compound, symmetry, system, lab value, theory, remark, result
Y2LuScO6, R3, R3 order with 23% unlike pairs, -, HSEsol, doubtful: it includes the strain energy of another functional's geometry, energy relative to the R3 order with 100% unlike pairs 16.39 meV/atom
NbAl5, P6322, -0.8% uniaxial strain along [0001], -, AM05, "doubtful: the average over energy may be far from the value at the Fermi level itself, and can even change the other way", density of states within about 0.4 eV of the Fermi level 0.495 states/eV per atom
Co2Al5, P63/mmc, +1.6% biaxial strain in the (0001) plane, unstrained Co2Al5 (P63/mmc): volume 13.67 Å³/atom (diffraction), DFT-PBEsol, -, volume 14 Å³ per atom
nevskite (bismuth monoselenide), -, -4.5% biaxial strain in the (0001) plane, -, PBE+D3(BJ), -, "mean in-plane stress, positive in tension -3.513 GPa"
MgZnSe2, R-3m, +1% uniaxial strain along [0001], -, DFT-PBEsol, -, volume 20 Å³ per atom
In4AlP4As, Cm, -, -, PBEsol+D3, -, energy of formation -0.3 eV per atom
niobium dioxide (NbO2), Pbca, +1% biaxial strain in the (001) plane, -, MACE-MPA-0 (machine-learned potential), -, "energy relative to the unstrained cell 2.094 meV/atom; mean in-plane stress, positive in tension 3.071 GPa"
L12 CuPt3, Pm-3m, -, -, MS2, -, volume 14 Å³ per atom
Ti5AlI2, I4/mmm, "-3% uniaxial strain along [001], other dimensions held", -, DFT (LDA), -, "energy relative to the unstrained cell 3.786 meV/atom; uniaxial stress, positive in tension -2.168 GPa"
In3GaSe4, Cmmm, +3% uniaxial strain along [001], -, DFT-PBEsol, -, "density of states within about 0.2 eV of the Fermi level 0.404 states/eV per atom; uniaxial stress, positive in tension 1.345 GPa"
FeCoNi2, Pmmm, -, -, DFT-PBEsol, not the ground state, volume 10 Å³ per atom
ZrSi2N4, P21/m, -, -, DFT-PBEsol, -, computed smallest direct gap 1.895 eV
SnNF, F-43m, -, -, hybrid DFT (HSE06), -, computed band gap 1.3 eV
HfMoO5, C2/m, -2.4% uniaxial strain along [100], -, DFT-PBEsol, -, longest distance from Mo to its first shell of neighbours 2.017 Å; mean transverse strain 1.747 %
In6Se7, P21/m, at 2 GPa, In6Se7 (P21) at ambient pressure: volume 25.55 Å³/atom (diffraction), DFT-PBEsol, -, volume 24 Å³ per atom
Au2Ga2S3Te, -, atomically thin sheet, -, hybrid DFT (HSE06), -, computed band gap 0.0 eV